DFT results

[r2SCAN+D3(BJ)] In3Ga3AlSb7 (Cm), neutral indium-on-gallium antisite (site 2 of 3), 42-atom cell, from the pure elements: E_f = -0.06 eV
[r2SCAN] Ba2CaTaO6 (C2/m), neutral Ba interstitial, 30-atom cell: electronic density of states near the Fermi level (within about 0.4 eV) = 0.528 states/eV per atom
[SCAN] Si7CGe6 (R3), neutral fluorine in an interstitial position, 28-atom cell (remark: doubtful): net spin magnetic moment per cell = 0.379 μB, max. atomic spin moment m_s = 0.041 μB
[r2SCAN] Zr2Nb3TaGe4 (Pm): mass per unit volume = 8.872 g/cm³, average nearest-neighbor distance ⟨d_NN⟩ = 2.636 Å, a-axis length = 6.958 Å, b lattice parameter = 3.598 Å, lattice constant c = 6.973 Å, cell angle beta (conventional cell) = 90.37 °
[r2SCAN] tetragonal SrTiO3 (I4/mcm), substitutional manganese on the titanium site, 1 in 8: net spin magnetic moment per cell = 3 μB, max. atomic spin moment m_s = 2.579 μB
[HSE06] Zr2NiCu (P21/m), (001) surface, 17.8 Å film: electronic density of states near the Fermi level (within about 0.2 eV) = 0.524 states/eV per atom
[PBEsol] La2AlGaO6 (P21/c): shear sound speed (polycrystalline) = 3.471 km s⁻¹, elastic Debye temperature θ_D = 515.4 K
[PBEsol] Ag3Zn3Ga2 (C2/m), (010) surface plane, 6.8 Å film: WF = 4.19 eV
[r2SCAN+D3(BJ)-ATM] Rb2K2OBr2 (I4/mmm), neutral vacant oxygen site, 35-atom cell, from the pure elements: E_f = 5.00 eV
[PET-MAD-S 1.6 (machine-learned potential)] Zr6RuInSi (P-6): formation energy from the elements = -0.51 eV/atom
[MS-PBEl] Ag2Al (P4/nmm), (100) surface plane, 5.7 Å film (remark: doubtful: it includes the strain energy of another functional's geometry): surface energy γ = 0.82 J/m2
[HSE06] SrGeV2O8 (C2/m), (100) surface plane, 4.2 Å film: surface energy γ = 1.79 J/m2
[PBEsol] NbMo3As6 (Cm): cell volume per atom = 17.2 A^3/atom
[PBEsol] YTaN2O (Ima2): harmonic mean of the directional hole effective masses = 1.584 mₑ
[MS0] Zn3PBrI2 (Pm), substitutional selenium on the phosphorus site, 1 in 4 (remark: doubtful: it includes the strain energy of another functional's geometry): energy of substitution = 0.79 eV
[r2SCAN+rVV10] RuPdZnGa (F-43m), (110) surface, 4.2 Å film: WF = 4.75 eV
[SG4] NbNiSi (Pnma), (001) surface, 7.0 Å film: electronic density of states near the Fermi level (within about 0.2 eV) = 0.978 states/eV per atom
[r2SCAN+D3(BJ)] Pt2SSe3 (P3m1), neutral H interstitial, 24-atom cell: electronic density of states near the Fermi level (within about 0.4 eV) = 0.180 states/eV per atom
[PBEsol] Mg3N2 (R-3c), (11-20) surface, 10.8 Å film: calculated band gap E_g = 0.53 eV [measured: bulk Mg3N2 (Ia-3): band gap = 2.8 eV]
[PBEsol] Ti4Cu3 (P6/mmm): formation energy from the elements = -0.09 eV/atom
[HSE06] ordered Si0.5Ge0.5 (R3), substitutional aluminum on the germanium site (next to 2 Ge and 2 Si), 1 in 16: calculated E_LUMO − E_HOMO = 0.000 eV
[GAM] half-Heusler HfRhAs: formation energy from the elements = -0.47 eV/atom
[r2SCAN+SOC] Y5S6 (C2/m), neutral Y vacancy (site 2 of 3), 33-atom cell: electronic density of states near the Fermi level (within about 0.4 eV) = 0.294 states/eV per atom
[PET-OMat-S (machine-learned potential)] Ni6InSn (P-6m2), Au substituting for Ni (site 2 of 2), 1 in 18: energy of substitution = 0.31 eV